Calculated properties

formula; space group; system; method; result; experimental value
trigonal Se; P3121; -1% uniaxial strain along [11-20]; r²SCAN+D3(BJ); theoretical smallest direct gap 1.244 eV; unstrained Se (P3221): smallest direct gap = 1.95 eV (at an unstated temperature)
TaSiC2; P3m1; -; rSCAN; density of states N(E) averaged over approximately E_F ± 0.2 eV 0.251 states/eV per atom; -
ordered Hf0.5Ti0.5O2; P2_1/m, No. 11; -; MACE-MPA-0 (machine-learned potential); formation energy per atom -3.40 eV atom⁻¹; HfTiO4 (orthorhombic alpha-PbO2 type, disordered, Pbcn): formation enthalpy = -2034 kJ/mol (powder, 298 K, oxide-melt solution calorimetry with tabulated oxide enthalpies)
HfGeNb2O8; Pmm2, No. 25; -; r²SCAN+rVV10; average volume per atom 10.7 A^3/atom; -